Simulation summary

PET-OMat-S (machine-learned potential) gives WRu2Ge in P4/mmm an average volume per atom of 14 Å3/atom.

In the lab, Sb2Te3 (R-3m) shows a volume of 31.97 Å³/atom (302 K, diffraction). vdW-DF3-opt1 gives trigonal Sb$_{2}$Te$_{3}$ in P$\bar{3}$m1, trigonal an average volume per atom of 33 Å3/atom.

r²SCAN predicts that kesterite AgCuS$_{4}$SnZn has an average volume per atom of 21 Å3/atom.

BEEF-vdW gives AuAg3 in I4/mmm an average volume per atom of 19 Å3/atom.

r2SCAN+rVV10 gives cubic CoNi in Pm$\bar{3}$m, cubic an average volume per atom of 11 Å3/atom.

HISS gives tetragonal AgO$_{2}$Sr in P4/mmm, tetragonal (under uniaxial strain of +1.6% in the [001] direction) an average volume per atom of 15 Å3/atom.

Measurements on NbO (Pm-3m) find a volume of 12.44 Å³/atom (diffraction). vdW-DF2 predicts that rhombohedral NbO in R$\bar{3}$m, rhombohedral has an average volume per atom of 12 Å3/atom.

CHGNet 0.3.0 (machine-learned potential) predicts that tetragonal B$_{2}$CNi$_{2}$Y in I4/mmm, tetragonal (ε$_{biax}$ = -1.2% in the (100) plane) has an average volume per atom of 11 Å3/atom.

HSE06 predicts that tetragonal Co$_{2}$PdPtSi$_{2}$ in P4mm, tetragonal has an average volume per atom of 12 Å3/atom.

r2SCAN+rVV10 predicts that SnGe3Se2STe in Pm has an average volume per atom of 25 Å3/atom.

Experimentally, AgGaO2 (Pna21) has a volume of 13.59 Å³/atom (293 K, diffraction). HSE06 predicts that delafossite AgGaO$_{2}$ in R$\bar{3}$m, rhombohedral has an average volume per atom of 12 Å3/atom.

WC predicts that NiAgIn in F-43m has an average volume per atom of 18 Å3/atom.

PBEsol predicts that orthorhombic Ba$_{2}$CuO$_{3}$ in Immm, orthorhombic has an average volume per atom of 17 Å3/atom.

PBEsol gives monoclinic AsBi$_{2}$SbSr$_{4}$Zn$_{2}$ in Cm, monoclinic an average volume per atom of 31 Å3/atom.

HSE06 gives orthorhombic CdLa$_{2}$Si in Pmmm, orthorhombic an average volume per atom of 28 Å3/atom.

MACE-MPA-0 (machine-learned potential) predicts that tetragonal CGe$_{2}$Si in P$\bar{4}$m2, tetragonal (under an applied pressure of 12 GPa) (remark: doubtful: it relaxed to a cell whose proportions differ from the given one's by over 8%) has an average volume per atom of 15 Å3/atom.

r2SCAN+D3(BJ)-ATM predicts that tetragonal GeMgN$_{2}$ in I$\bar{4}$2d, tetragonal has an average volume per atom of 12 Å3/atom.

MACE-MPA-0 (machine-learned potential) gives rhombohedral Al$_{3}$As$_{5}$Ga$_{2}$ in R3m, rhombohedral an average volume per atom of 23 Å3/atom.

PBEsol gives triclinic AgCu$_{3}$Ge$_{2}$S$_{4}$Te$_{2}$ in P1, triclinic an average volume per atom of 21 Å3/atom.

r²SCAN gives cubic AlC$_{2}$Sc$_{6}$Sn in Fm$\bar{3}$m, cubic an average volume per atom of 18 Å3/atom.

MACE-MPA-0 (machine-learned potential) predicts that rhombohedral AlO$_{3}$Ti in R$\bar{3}$, rhombohedral (ε$_{biax}$ = +1% in the (0001) plane) has an average volume per atom of 10 Å3/atom.

r²SCAN predicts that cubic AlCuNiZr in F$\bar{4}$3m, cubic (ε$_{biax}$ = +0.75% in the (001) plane) has an average volume per atom of 15 Å3/atom.

r²SCAN gives orthorhombic InO$_{4}$Sb in Cmcm, orthorhombic an average volume per atom of 14 Å3/atom.

MS-PBEl predicts that hexagonal C$_{2}$SiZr in P6$_{3}$mc, hexagonal has an average volume per atom of 13 Å3/atom.